First-principles data

When Na3Sr3AsSb2 (space group P-62m) (constrained to the Na3Ba3AsSb2 lattice) is calculated with RS-DDH, the computed smallest direct gap is 1.317 eV.
We ran WC on Sr2AsBr (space group R-3m) (remark: without LO-TO splitting) and found that its highest zone-center phonon is 160 cm⁻¹.
We ran GGA-PBEsol on La2MoWN6 (space group Pm) and found that its volume is 13 Å³ per atom.
We ran HSE06 hybrid DFT on Nb2Ga (space group I4/mmm) and found that its density of states within about 0.2 eV of the Fermi level is 0.722 states/eV per atom and its mean Fermi velocity is 3.090 10⁵ m/s.
In the lab, unstrained CuO (monoclinic (tenorite), C2/c) shows a highest zone-centre phonon of 625 cm⁻¹ (powder, 300 K, Raman spectroscopy). We ran DFT-LDA on CuO (space group P4_2/mmc) (uniaxial strain ∥ [100]: -1.6%) (remark: without LO-TO splitting) and found that its highest zone-center phonon is 554 cm⁻¹.
We ran PET-MAD-S 1.6 (machine-learned potential) on Ra3Sr2CaSe3Te3 (space group Cm) and found that its volume is 38 Å³ per atom.
We ran HSE06 hybrid DFT on Pb4SnSTe4 (space group R-3m) ((10-10) plane strained biaxially by -1%) (remark: without LO-TO splitting) and found that its highest zone-center phonon is 188 cm⁻¹.
We ran MACE-MPA-0 (machine-learned potential) on Mg2Sc2Ni (space group I4/mmm) ((001) plane strained biaxially by -1%) and found that its volume is 20 Å³ per atom.
When CuHg2GaTe4 (space group I-42m) is calculated with PET-OMat-S (machine-learned potential), the bulk modulus is 39 GPa.
We ran MACE-MPA-0 (machine-learned potential) on Hg3ZnS3Se (space group P3m1) and found that its lowest optical phonon at the zone centre (negative if imaginary) is 19.64 cm⁻¹.
When Si3Ge7 (space group R3m) is calculated with r2SCAN meta-GGA, the lowest optical phonon at the zone centre (negative if imaginary) is 52.27 cm⁻¹.
When SbN2SeS (space group C2/m) is calculated with DFT-LDA, the volume is 22 Å³ per atom.